MoRh$_{2}$ [No. 63] by PBEsol (remark: without LO-TO splitting) -> top zone-centre optical mode 248 cm⁻¹
Co$_{5}$Al$_{4}$Ge [No. 123], uniaxial strain ε = +1% along [001] by MACE-MPA-0 (machine-learned potential) (remark: without LO-TO splitting) -> top zone-centre optical mode 366 cm⁻¹
Sr₂OIBr [#46], +0.75% biaxial strain in the (100) plane by r2SCAN (remark: without LO-TO splitting) -> top zone-centre optical mode 471 cm⁻¹
In$_{2}$Al$_{3}$P$_{4}$Sb [No. 160], (11$\bar{2}$0) in-plane biaxial strain of +2%, no out-of-plane cell relaxation by r2SCAN (remark: without LO-TO splitting) -> top zone-centre optical mode 427 cm⁻¹
sodium zinc arsenate [No. 82] by PBEsol (remark: without LO-TO splitting) -> top zone-centre optical mode 805 cm⁻¹
alpha-oxygen (O), 1.5 GPa by HSE06+D3 (remark: without LO-TO splitting) -> top zone-centre optical mode 1740 cm⁻¹
Cu$_{2}$ZnI$_{4}$ [No. 121] by r2SCAN+D3(BJ)-ATM (remark: without LO-TO splitting) -> top zone-centre optical mode 175 cm⁻¹
orthorhombic Sb2Se3 [Pnma], -3% biaxial strain in the (100) plane, other dimensions held by PET-OMat-S+D3(BJ) (machine-learned potential) (remark: without LO-TO splitting) -> top zone-centre optical mode 213 cm⁻¹; vs experiment: unstrained Sb2Se3 (orthorhombic Pbnm, Pnma): highest zone-centre phonon = 213.3 cm⁻¹ (single crystal, Raman spectroscopy)
CaNiZnSi$_{2}$ [No. 119] by PET-OMat-S (machine-learned potential) (remark: without LO-TO splitting) -> top zone-centre optical mode 416 cm⁻¹
TiNb$_{2}$Mo$_{3}$ [No. 35], (100) biaxial strain, ε = +3.6% by MACE-MPA-0 (machine-learned potential) (remark: without LO-TO splitting) -> top zone-centre optical mode 199 cm⁻¹
NbNiCuAl [No. 216] by HSE06 (remark: without LO-TO splitting) -> top zone-centre optical mode 289 cm⁻¹
In$_{3}$Ga$_{3}$Al$_{2}$P$_{8}$ [No. 160] by PBEsol (remark: without LO-TO splitting) -> top zone-centre optical mode 453 cm⁻¹